First-principles data

Q: What does HSE06 give for KMoBr$_6$ (R-3m) (using the RbMoBr$_6$ cell parameters)?
A: The calculated E$_g$ is 1.24 eV.

Q: What does SCAN give for YFe$_3$ (R-3m)?
A: The net spin moment is 1.67 μB per atom.
When it is measured, the net moment is 1.22 μB/atom (at a low temperature).

Task: estimate the r2SCAN result for MnGe$_2$SSe$_2$ (Imm2).
Answer: maximum local spin moment 4.424 μB

Q: What does r²SCAN+D3(BJ) give for PtNb2Se6 (C2/m)?
A: The Se-site bond length averaged over the 3 nearest neighbours is 2.576 Å.

Task: estimate the rev-vdW-DF2 result for TiRe$_2$S$_4$Se$_2$ (P3m1).
Answer: V/N 19.9 Å3/atom

Task: estimate the HSE06 result for CuTaNbSb$_3$ (I2$_1$2$_1$2$_1$).
Answer: D(E) averaged from about 0.4 eV below to about 0.4 eV above E$_F$ 0.405 states/eV per atom

Q: What does PET-OMat-S (machine-learned potential) give for Fe$_5$CoNi$_6$ (Immm)?
A: The frequency of the lowest Γ-point optical mode (negative values denote imaginary frequencies) is 131.1 cm^-1.

Task: estimate the PBEsol+U result for SrV2MoO8 (C2/m).
Answer: calculated E$_g$ 0.00 eV

Q: What does LDA give for BaSn (P4/mmm) (remark: doubtful: it includes the strain energy of another functional's geometry)?
A: The energy difference ΔE with respect to the P63/mmc phase is -108.5 meV/atom.

Task: estimate the r2SCAN result for PbSnMgTe3 (Imm2) (+3% biaxial strain in the (100) plane).
Answer: calculated smallest direct gap 1.043 eV

Q: What does SCAN+rVV10 give for AuCd$_2$SnBi (P3m1) (remark: doubtful: it includes the strain energy of another functional's geometry)?
A: The enthalpy of formation is 0.01 eV atom⁻¹.

Q: What does HSE06 give for CdGeCl$_6$ (R-3)?
A: The C$_{33}$ is 62.95 GPa, the C$_{44}$ is 15.87 GPa, the VRH Poisson's ratio is 0.270, the v$_L$ (polycrystal) is 3.624 km s⁻¹, the transverse acoustic velocity v$_T$ in polycrystalline form is 2.033 km s⁻¹ and the Debye temperature from elastic constants is 234.4 K.

Q: What does MACE-MPA-0 (machine-learned potential) give for Cr3Ge (Pm-3n) (+1% uniaxial strain along [111])?
A: The E(ε) − E(0) is 1.153 meV/atom and the uniaxial stress (tension positive) is 3.076 GPa.

Task: estimate the rev-vdW-DF2 result for HgO (I4/mmm) (remark: doubtful).
Answer: mean nearest-neighbor separation 2.440 Å, a 3.451 Å, unit-cell parameter c 4.919 Å and Hg-site bond length averaged over the 3 nearest neighbours 2.440 Å

Q: What does r2SCAN give for PdSn$_5$Sb$_4$ (I4/mmm)?
A: The V/N is 27.2 Å3/atom.

Q: What does AM05 give for PtMn (P4/mmm)?
A: The net spin moment is 0.00 μB per atom.